Calculated properties

wurtzite CdTe, (112̄0) in-plane biaxial strain of +1% by GGA-PBEsol -> length of lattice vector a 4.609 Å, c-axis length 7.595 Å, calculated density 5.764 g/cm³, mean nearest-neighbour distance 2.817 Å, shortest Te–X distance (X in the first shell) 2.817 Å, first-shell Te bond distance (max.) 2.829 Å; vs measured: unstrained CdTe (P63mc): a = 4.57, c = 7.47 Å; unstrained CdTe (wurtzite, P63mc): density = 5.9 g/cm³ (300 K)
W₃MoO₁₂ (P4), under uniaxial strain of -2% in the [001] direction by GGA-PBEsol -> length of lattice vector a 5.259 Å, c-axis length 7.725 Å, calculated density 6.524 g/cm³, mean nearest-neighbour distance 1.831 Å, shortest O–X distance (X in the first shell) 1.741 Å, first-shell O bond distance (max.) 1.905 Å
TaSi3C2Ge2 (Pm) by GGA-PBE -> length of lattice vector a 5.125 Å, lattice parameter b 2.995 Å, c-axis length 7.627 Å, calculated density 6.163 g/cm³, mean nearest-neighbour distance 2.055 Å, angle between the a and c axes of the conventional cell 90.50 °
HfTa₃ (Cmmm), under uniaxial strain of -3% in the [001] direction by GGA-PBEsol -> length of lattice vector a 3.363 Å, lattice parameter b 4.747 Å, c-axis length 9.181 Å, calculated density 16.35 g/cm³, mean nearest-neighbour distance 2.805 Å, shortest Ta–X distance (X in the first shell) 2.770 Å
Ni₂₀Ga₃B₆ (Fm3̄m) by GGA-PBE -> length of lattice vector a 10.49 Å
baddeleyite-type HfO₂, (010) in-plane biaxial strain of -1.5% by GGA-PBE -> length of lattice vector a 5.084 Å, lattice parameter b 5.273 Å, c-axis length 5.272 Å, calculated density 10.03 g/cm³, mean nearest-neighbour distance 2.085 Å, shortest O–X distance (X in the first shell) 2.054 Å; vs measured: HfO2 (P21/c): a = 5.117, b = 5.175, c = 5.291 Å (on the paper's own axes); unstrained HfO2 (monoclinic, baddeleyite type, P21/c): density = 10.108 g/cm³ (298 K, X-ray density)
Hf₅MoC₄ (P3̄m1), at p = 4 GPa by GGA-PBEsol -> length of lattice vector a 3.201 Å, c-axis length 15.81 Å, calculated density 12.27 g/cm³, mean nearest-neighbour distance 2.191 Å, shortest C–X distance (X in the first shell) 2.166 Å, first-shell C bond distance (max.) 2.303 Å
Os (P6₃/mmc) by GGA-PBE -> length of lattice vector a 2.754 Å, c-axis length 4.347 Å, calculated density 22.13 g/cm³, mean nearest-neighbour distance 2.693 Å, shortest Os–X distance (X in the first shell) 2.693 Å, first-shell Os bond distance (max.) 2.754 Å; vs measured: a = 2.733, c = 4.319 Å (hcp, 298 K), density = 22.57 g/cm³ (hexagonal, 298 K)
Fe₄AsPCl₂ (P4mm), (001) in-plane biaxial strain of +1% by PBE+D3(BJ) -> length of lattice vector a 3.472 Å, c-axis length 22.86 Å, calculated density 4.823 g/cm³, mean nearest-neighbour distance 2.362 Å, shortest Cl–X distance (X in the first shell) 2.403 Å, first-shell Cl bond distance (max.) 2.420 Å
3C-GeC by GGA-PBEsol -> length of lattice vector a 4.564 Å, calculated density 5.914 g/cm³, mean nearest-neighbour distance 1.976 Å, shortest Ge–X distance (X in the first shell) 1.976 Å, first-shell Ge bond distance (max.) 1.976 Å
FeNbS4 (P2/m) by rev-vdW-DF2 -> length of lattice vector a 5.496 Å, lattice parameter b 3.323 Å, c-axis length 5.739 Å, calculated density 4.389 g/cm³, mean nearest-neighbour distance 2.329 Å, angle between the a and c axes of the conventional cell 91.38 °
wurtzite GaAs (P6₃mc), under uniaxial strain of -2.4% in the [11̄00] direction by GGA-PBEsol -> length of lattice vector a 3.947 Å, c-axis length 6.630 Å, calculated density 5.285 g/cm³, mean nearest-neighbour distance 2.438 Å, shortest As–X distance (X in the first shell) 2.438 Å, first-shell As bond distance (max.) 2.469 Å; vs measured: unstrained GaAs (P63mc): a = 3.989, c = 6.564 Å (powder); unstrained GaAs (zincblende, F-43m): density = 5.316 g/cm³ (300 K)
AuBe5-type ZrNi5 (F-43m), +2.4% biaxial strain in the (111) plane by GGA-PBE -> length of lattice vector a 6.772 Å, calculated density 8.239 g/cm³, mean nearest-neighbour distance 2.482 Å, shortest Ni–X distance (X in the first shell) 2.346 Å, first-shell Ni bond distance (max.) 2.957 Å, strain component in the direction normal to (111) -1.819 %; vs measured: unstrained ZrNi5 (F-43m): a = 6.71 Å (powder X-ray diffraction)
Hf3TiW8 (R3m), -1.6% uniaxial strain along [0001] by GGA-PBE -> length of lattice vector a 5.388 Å, c-axis length 25.86 Å, calculated density 15.74 g/cm³, mean nearest-neighbour distance 2.803 Å, shortest W–X distance (X in the first shell) 2.646 Å, first-shell W bond distance (max.) 2.698 Å
BaCO3 (Pnma) by LDA -> length of lattice vector a 6.160 Å, lattice parameter b 5.254 Å, c-axis length 8.854 Å, calculated density 4.574 g/cm³, mean nearest-neighbour distance 1.566 Å, closest interatomic contact involving barium 2.683 Å; vs measured: a = 6.428, b = 5.316, c = 8.892 Å (diffraction, on the paper's own axes), density = 4.3 g/cm³ (synthetic)
HfZrO₄ (Pmmn), under uniaxial strain of +0.5% in the [100] direction by LDA -> length of lattice vector a 3.562 Å, lattice parameter b 3.535 Å, c-axis length 10.19 Å, calculated density 8.643 g/cm³, mean nearest-neighbour distance 2.063 Å, shortest Zr–X distance (X in the first shell) 2.066 Å